Calculated properties

Q: What does DFT-PBEsol give for Ir₂RhNiAl₄ (space group P4mm, tetragonal) (biaxially strained by +1.5% in the (001) plane)?
A: The density of states within about 0.2 eV of the Fermi level is 0.350 states/eV per atom.

Q: What does PET-OMAD-S (machine-learned potential) give for TaNbCN (space group P4/mmm)?
A: The lowest optical phonon at the zone centre (negative if imaginary) is -122.4 cm⁻¹.

Q: What does PBE+D3(BJ) give for In₂PN (space group P4̄m2, tetragonal)?
A: The calculated band gap is 0.00 eV.

Q: What does DFT-PBEsol give for Na6PBi (space group P-6m2) (remark: doubtful)?
A: The elastic constant C44 is 8.33 GPa, the Poisson's ratio (Hill average) is 0.303, the longitudinal speed of sound in a polycrystal is 3.449 km/s, the transverse speed of sound in a polycrystal is 1.835 km/s and the elastic Debye temperature is 204.1 K.

Q: What does MACE-MPA-0 (machine-learned potential) give for Ni₃Ag₃Sn₂ (space group Pm, monoclinic)?
A: The shear modulus (Hill average) is 23.18 GPa and the Young's modulus (Hill average) is 63.29 GPa.

Q: What does DFT-PBEsol give for Ge₂SiN₄ (space group Pm, monoclinic)?
A: The calculated smallest direct gap is 2.819 eV.

Q: What does DFT-PBEsol give for TaWAs₄ (space group Cmmm, orthorhombic)?
A: The calculated band gap is 0.00 eV.

Task: estimate the DFT-r2SCAN result for InSb (indium antimonide) (space group Immm, orthorhombic).
Answer: volume 27.5 Å³/atom
When InSb (F-43m) is measured, the volume is 34.12 Å³/atom (diffraction).

Q: What does mBJ give for orthorhombic tridymite (silica) (space group C222₁, orthorhombic) (ε_[100] = +1.5%, uniaxial)?
A: The calculated band gap is 8.73 eV.
In the lab, unstrained SiO2 (quartz, P3121) shows a band gap of 9.0 eV (approximate).

Q: What does optB88-vdW give for osbornite (titanium nitride)?
A: The density of states within about 0.2 eV of the Fermi level is 0.431 states/eV per atom and the mean Fermi velocity is 6.930 10⁵ m/s.

Q: What does DFT-PBEsol give for Sc₂InGaAl₂N₆ (space group C2, monoclinic) (C2 atomic arrangement with 43% mixed pairs)?
A: The formation energy is -1.06 eV/atom.

Task: estimate the DFT-PBEsol result for BaSrNb2O6 (space group P4/mmm) (-0.75% biaxial strain in the (001) plane).
Answer: lattice constant a 4.020 Å, lattice constant c 8.139 Å, density 6.398 g/cm³, mean distance to the nearest neighbour 2.178 Å, shortest distance from Nb to its first shell of neighbours 2.003 Å and longest distance from Nb to its first shell of neighbours 2.067 Å

Task: estimate the DFT-PBEsol result for B2 MgSc (space group Pm-3m) (-1% uniaxial strain along [110]).
Answer: density of states within about 0.2 eV of the Fermi level 1.238 states/eV per atom, mean Fermi velocity 3.004 10⁵ m/s, energy relative to the unstrained cell 0.356 meV/atom and uniaxial stress, positive in tension -0.571 GPa

Task: estimate the DFT-PBE result for Co₂P (dicobalt phosphide) (space group Fm3̄m, cubic).
Answer: elastic constant C44 90.79 GPa, Poisson's ratio (Hill average) 0.283, longitudinal speed of sound in a polycrystal 7.174 km/s, transverse speed of sound in a polycrystal 3.944 km/s and elastic Debye temperature 581.4 K

Q: What does MACE-MPA-0 (machine-learned potential) give for MnFe₂Co₄Ni₅ (space group Pmmm, orthorhombic) (P = 4 GPa)?
A: The volume is 11.0 Å³/atom.

Q: What does DFT (LDA) give for MnCrTi₂ (space group Fm3̄m, cubic)?
A: The lowest optical phonon at the zone centre (negative if imaginary) is 192.2 cm⁻¹.